formula; symmetry; case; theory; remark; result; experiment
cubic perovskite potassium niobium oxide; -; +0.5% uniaxial strain along [001]; r²SCAN; -; "E_onset (α = 10 μm⁻¹) 2.813 eV; R at 589 nm 20.21 %; refractive index at 589 nm 2.634; extinction coefficient κ (λ = 589 nm) 0.000; refractive index at 193 nm 1.520"; unstrained KNbO3 (Amm2): refractive index = 2.3
SnI₃F; Pnma; at 4.5 GPa; B3PW91; -; calculated lowest direct band-gap energy E_dir 1.352 eV; -
BaIn₂Te₄; I422; -; PET-OMat-S (machine-learned potential); -; cell volume per atom 39 Å³/atom; -
Cs5CuO2Te; P4/mmm; -; SevenNet-0 (machine-learned potential); -; lowest ω_opt(Γ) (< 0 if imaginary) 28.58 1/cm; -
Ir₁₂Co₂Ni; I4/m; +1.6% biaxial strain in the (001) plane, other dimensions held; r²SCAN; doubtful; "energy difference ΔE with respect to the unstrained lattice 15.79 meV atom⁻¹; half-trace of the in-plane stress tensor (compression negative) 11.21 GPa"; -
Pb₃SnSe₂Te₂; P4/mmm; +1.5% uniaxial strain along [110], other dimensions held; GFN1-xTB (tight binding); -; "energy difference ΔE with respect to the unstrained lattice 5.682 meV atom⁻¹; axial stress under uniaxial loading (tensile positive) 4.349 GPa"; -
Pb3ZrTi2O9; Pm; +2.4% uniaxial strain along [001], other dimensions held; r²SCAN; doubtful; effective mass of electrons 1.61 m0; -
HfNb₆C₂N₅; Imm2; at 16 GPa; r²SCAN; -; density of states within about 0.4 eV of the Fermi energy 0.383 states/eV per atom; -
CaGaSn; P6₃/mmc; at 2 GPa; HSE; doubtful; density of states within about 0.4 eV of the Fermi energy 0.112 states/eV per atom; -
CoPtPd₂Si₅; P3m1; -3% uniaxial strain along [0001]; rev-vdW-DF2; -; calculated energy gap 0.0 eV; -
CaAg₆Ge₂; P4/mmm; +2% biaxial strain in the (001) plane; SOGGA; -; cell volume per atom 19 Å³/atom; -
Y₆Rh₂Al₅InGe₄; Amm2; -; MS-B86bl; -; density of states within about 0.4 eV of the Fermi energy 0.304 states/eV per atom; -
Ru₇Rh₂Ni; P3m1; -3% biaxial strain in the (0001) plane; HISS; -; cell volume per atom 12 Å³/atom; -
B8 magnesium telluride; -; +4.5% biaxial strain in the (0001) plane; GGA-PBEsol; -; cell volume per atom 27 Å³/atom; unstrained MgTe (P63mc): volume = 32.42 Å³/atom (diffraction)
TmMg₃; Pm3̄m; on the lattice of TmIn3; PBEsol+SOC; -; "density of states within about 0.2 eV of the Fermi energy 2.758 states/eV per atom; maximum spin magnetic moment on a single atom 1.127 μB; maximum on-site orbital magnetic moment (absolute value) 2.116 μB"; -
Pt₃Ni₂CuAl₆; Cmmm; -1.5% biaxial strain in the (001) plane; PET-OMat-S (machine-learned potential); -; cell volume per atom 14 Å³/atom; -
KPtO₆I; P312; -; TM; doubtful; hole effective mass (harmonic mean over directions) 7.731 m0; -
Ba₄Sr₆NiPd; Pmmm; -; GGA-PBEsol; -; "crystal density 3.670 g/cm^3; average nearest-neighbor distance 3.395 angstrom; unit cell dimension a 4.371 angstrom; lattice parameter b 5.895 angstrom; unit-cell parameter c 21.78 angstrom; avg. NN distance at the Ni site (6 neighbors) 2.940 angstrom"; -
CuCd₂AlTe₄; I4̄2m; -; DFT-LDA; -; hole effective mass (harmonic mean over directions) 0.176 m0; -
Nb₂Co₂SiGe; P4̄m2; +1.2% uniaxial strain along [001]; HSE; doubtful; effective mass of electrons 1.34 m0; -
Sc₃Zr₂Co₂; C2/m; at 12 GPa; GGA-PBEsol; -; density of states within about 0.2 eV of the Fermi energy 1.028 states/eV per atom; -
TaV3Pd4; P-1; -; PET-OMAD-S (machine-learned potential); -; cell volume per atom 14 Å³/atom; -
SnGe₃Se₃Te; Pm; +3.38% shear strain between [010] and [100]; DFT-LDA; -; "energy difference ΔE with respect to the unstrained lattice 3.592 meV atom⁻¹; shearing stress 1.424 GPa"; -
Mn₆Te₅S; R32; -; HSE; "not the ground state; doubtful: it relaxed to a cell whose proportions differ from the given one's by over 8%"; heat of formation -0.7 eV atom⁻¹; -
Ca₂Au₂AsSb; P3m1; -; GGA-PBEsol; -; calculated energy gap 0.0 eV; -
MgBeSi₂As₄; I4̄; -3% biaxial strain in the (001) plane, other dimensions held; GGA-PBEsol; doubtful; effective mass of electrons 0.38 m0; -
Cu₂ZnSi₂; C2/m; -; GGA-PBEsol; -; density of states within about 0.2 eV of the Fermi energy 0.289 states/eV per atom; -
SrMnIn₃; Pm3̄m; -1% uniaxial strain along [001]; HSE; -; maximum spin magnetic moment on a single atom 3.656 μB; -
FePt5; P4/mmm; spins 120° spiral; AM05; -; total magnetic moment per atom 0.0 μB/atom; -
LiCuIn₂Se₄; I4̄2m; -; r²SCAN; -; cell volume per atom 25 Å³/atom; -
Pb₃SnNb₂O₉; P4/mmm; at 1.5 GPa; r²SCAN; -; density of states within about 0.4 eV of the Fermi energy 0.279 states/eV per atom; -
stannous oxide (SnO); Pmn2₁; +6.75% shear strain between [100] and [001]; HSE06+D3(BJ); doubtful; hole effective mass (harmonic mean over directions) 0.665 m0; -